tetragonal K₂PdH₄ (I4/mmm) by PET-OMAD-S (machine-learned potential) -> formation energy -0.31 eV/atom
trigonal AuCuBrI (P3m1) by PBE+D3 -> formation energy -0.21 eV/atom
tetragonal Hf₂Rh₃Pt₃B₂ (P4mm) by DFT-PBE -> formation energy -0.68 eV/atom
tetragonal CaAl₂ZrO₆ (P4/mmm) by SevenNet-0 (machine-learned potential) -> formation energy -2.93 eV/atom
BeCd4Zn3Se8 (Pm) by PBE+D3 (remark: doubtful: it includes the strain energy of another functional's geometry) -> formation energy -0.61 eV/atom
cubic Ba₂NiWSe₆ (Fm3̄m) by DFT (r2SCAN) (remark: doubtful: it includes the strain energy of another functional's geometry) -> formation energy -0.94 eV/atom
monoclinic Ge₂Bi₂Te₅ (Cm) by DFT-PBEsol (remark: doubtful: it includes the strain energy of another functional's geometry) -> formation energy -0.08 eV/atom; vs experiment: Ge2Bi2Te5 (P-3m1): formation enthalpy = -210 kJ/mol (powder, 298 K, EMF of concentration cells)
rhombohedral SnGePb₃ (R3m) by DFT (LDA) -> formation energy 0.19 eV/atom
alpha-zirconium monosilicide by DFT (LDA) (remark: doubtful: it includes the strain energy of another functional's geometry) -> formation energy -1.02 eV/atom; vs experiment: formation enthalpy = -37 kcal/mol (FeB type, 298 K)
orthorhombic lithium metasilicate (Cmc2₁) by MACE-MPA-0 (machine-learned potential) -> formation energy -2.67 eV/atom; vs experiment: formation enthalpy = -1648.1 kJ/mol (298 K)
tetragonal SrCaPBr (P4/mmm) by WC -> formation energy -1.60 eV/atom
tetragonal ordered TlBr₀.₅I₀.₅ (P4/mmm) by PET-OMAD-S (machine-learned potential) -> formation energy -0.78 eV/atom
hexagonal Cs₆AuCuO₂ (P6̄m2) by DFT-PBEsol -> formation energy -0.60 eV/atom
trigonal MnNiAs₂ (P3̄m1) by DFT (r2SCAN) (remark: not the ground state; doubtful: it includes the strain energy of another functional's geometry) -> formation energy -0.34 eV/atom
monoclinic Sn₃Ge₄Se₇ (C2/m) by DFT-PBE -> formation energy -0.30 eV/atom
trigonal ordered InTe₀.₂₅Se₀.₂₅S₀.₅ (P3m1), ordered P3m1 structure with 12% unlike-atom pairs by PET-OMAD-S (machine-learned potential) (remark: doubtful: it includes the strain energy of another functional's geometry) -> formation energy -0.42 eV/atom
orthorhombic Ti₃NbCo₁₂ (Cmmm) by DFT-PBE (remark: doubtful: it includes the strain energy of another functional's geometry) -> formation energy -0.18 eV/atom
tetragonal MgAl₂HfO₆ (P4/mmm) by DFT (LDA) (remark: doubtful: it includes the strain energy of another functional's geometry) -> formation energy -3.01 eV/atom
monoclinic Ti₂IrPtSi₄ (Pm) by DFT-PBE (remark: doubtful: it includes the strain energy of another functional's geometry) -> formation energy -0.52 eV/atom
monoclinic ordered In₀.₇₅Al₀.₂₅P₀.₇₅As₀.₂₅ (Pm) by PET-OMat-S (machine-learned potential) -> formation energy -0.31 eV/atom
orthorhombic ScZrTaV (Pmm2) by DFT-PBE -> formation energy 0.26 eV/atom
trigonal ordered GeS₁.₅Se₀.₅ (P3m1) by DFT (LDA) (remark: doubtful: it includes the strain energy of another functional's geometry) -> formation energy -0.34 eV/atom
trigonal ordered Sn₀.₇₅Si₀.₂₅Se₂ (P3̄m1) by LAK (remark: doubtful: it includes the strain energy of another functional's geometry) -> formation energy -0.24 eV/atom
rhombohedral WNbC₂ (R3̄m) by revPBE (remark: doubtful: it includes the strain energy of another functional's geometry) -> formation energy -0.21 eV/atom
orthorhombic ordered CsSn₀.₅Ge₀.₅Br₁.₅Cl₁.₅ (Pmmm) by DFT (r2SCAN) (remark: doubtful: it includes the strain energy of another functional's geometry) -> formation energy -1.47 eV/atom
K3Li3Bi2 (P-6m2) by DFT-PBEsol -> formation energy -0.30 eV/atom
tetragonal DyBi₂O₄F (P4/mmm) by DFT-PBE -> formation energy -2.11 eV/atom
orthorhombic TiTaCu₂ (Pmm2) by SCAN (remark: doubtful: it includes the strain energy of another functional's geometry) -> formation energy 0.18 eV/atom
trigonal In₂AuCl₃ (P3̄m1) by DFT-PBEsol -> formation energy -0.44 eV/atom
rhombohedral ordered Hf₀.₅Ti₀.₅Ge (R3̄m) by DFT-PBEsol (remark: doubtful: it includes the strain energy of another functional's geometry) -> formation energy -0.57 eV/atom
trigonal PbZnSSe (P3m1) by r²SCAN+rVV10 (remark: doubtful: it includes the strain energy of another functional's geometry) -> formation energy -0.63 eV/atom
rhombohedral NaAgTa₂O₆ (R3) by DFT-PBEsol -> formation energy -2.39 eV/atom